Computed values

HfZrTa₄Mo₂C₆ (No. 6), ε_biax = +0.75% in the (010) plane | HSE06 | computed band-gap energy 0.00 eV
Fe₅Mn₃ (No. 139) | HSE12 (remark: doubtful: it relaxed to a cell whose proportions differ from the given one's by over 8%) | computed band-gap energy 0.00 eV
ZnGaAlS₄ (No. 82), ε_biax = +1.2% in the (001) plane | HSE06@PBE | computed band-gap energy 3.93 eV
Ni₃InSnS₂ (No. 166), ε_biax = +1.5% in the (0001) plane | r²SCAN | computed band-gap energy 0.00 eV
MoPtGa (No. 65), +1% [100] uniaxial strain | PBEsol | computed band-gap energy 0.00 eV
V₂SnO₆ (No. 162), collinear AFM, moments changing sign from one (0001) plane to the next | r²SCAN | computed band-gap energy 0.00 eV
WPd7 (I4/mmm), at 6 GPa | r²SCAN | computed band-gap energy 0.00 eV
ZnO2 (Pa-3), +1% uniaxial strain along [110] | LDA | computed band-gap energy 2.17 eV [experiment: ZnO2 (Pa-3): band gap = 4.6 eV (nanostructure, optical absorption)]